Simulation summary

VZrHf$_{2}$N$_{4}$ (space group Pmmm), on the lattice of Hf2ZrTiN4; DFT (r2SCAN); DOS within ~0.2 eV of E$_{F}$: 0.281 states/eV per atom; spin polarisation near the Fermi level: -1.03 %; maximum site-projected spin moment: 1.948 Bohr magnetons
AuCaBa$_{2}$ (space group P4/mmm), on the lattice of Ba2SrAu; r2SCAN+SOC; DOS within ~0.2 eV of E$_{F}$: 1.042 states/eV per atom; ⟨v$_{F}$⟩: 3.116 10⁵ m/s
SnGe4Pb (space group Imm2), at 3 GPa; hybrid DFT (HSE06); DOS within ~0.2 eV of E$_{F}$: 0.062 states/eV per atom
body-centered tetragonal indium metal, +2% uniaxial strain along [001], other dimensions held; BLYP; DOS within ~0.2 eV of E$_{F}$: 0.576 states/eV per atom; ⟨v$_{F}$⟩: 11.41 10⁵ m/s; free-carrier plasma energy averaged over all directions: 8.382 eV; free-carrier plasma energy in the ab plane: 8.462 eV; free-carrier plasma energy in the c direction: 8.220 eV; ⟨ρλ⟩ (orientational average): 9.092 10⁻¹⁶ Ω m² [expt.: unstrained In (I4/mmm): plasma energy = 10.9 eV (unrestricted Drude plus two-Lorentz fit)]
PdNiAs (space group P-62m); DFT-LDA; DOS within ~0.2 eV of E$_{F}$: 0.639 states/eV per atom
HfPd6Zn (space group P4/mmm); DFT (PBEsol); DOS within ~0.2 eV of E$_{F}$: 0.804 states/eV per atom; shear modulus (VRH average): 66.83 GPa; E$_{Hill}$: 179.4 GPa; elastic tensor component C$_{11}$: 244.1 GPa; elastic tensor component C$_{12}$: 159.2 GPa; elastic tensor component C$_{13}$: 166.8 GPa
ZnAuPdSc (space group F$\bar{4}$3m); DFT (PBEsol); DOS within ~0.2 eV of E$_{F}$: 0.464 states/eV per atom; ⟨v$_{F}$⟩: 7.020 10⁵ m/s; shear modulus (VRH average): 26.82 GPa; E$_{Hill}$: 75.41 GPa; elastic tensor component C$_{11}$: 146.9 GPa; elastic tensor component C$_{12}$: 127.1 GPa
FeCo$_{2}$Si (space group Fm$\bar{3}$m), -2.4% uniaxial strain along [001]; DFT-LDA; DOS within ~0.2 eV of E$_{F}$: 1.365 states/eV per atom; ⟨v$_{F}$⟩: 1.969 10⁵ m/s; spin polarisation near the Fermi level: -68.22 %; maximum site-projected spin moment: 2.456 Bohr magnetons; strain energy per atom: 0.692 meV atom⁻¹; applied uniaxial stress (σ > 0 for tension): -1.681 GPa [expt.: unstrained FeCo2Si (L2_1 full Heusler, Fm-3m): ordered moment = 2.6 μB (for Fe, 300 K, XMCD at L2)]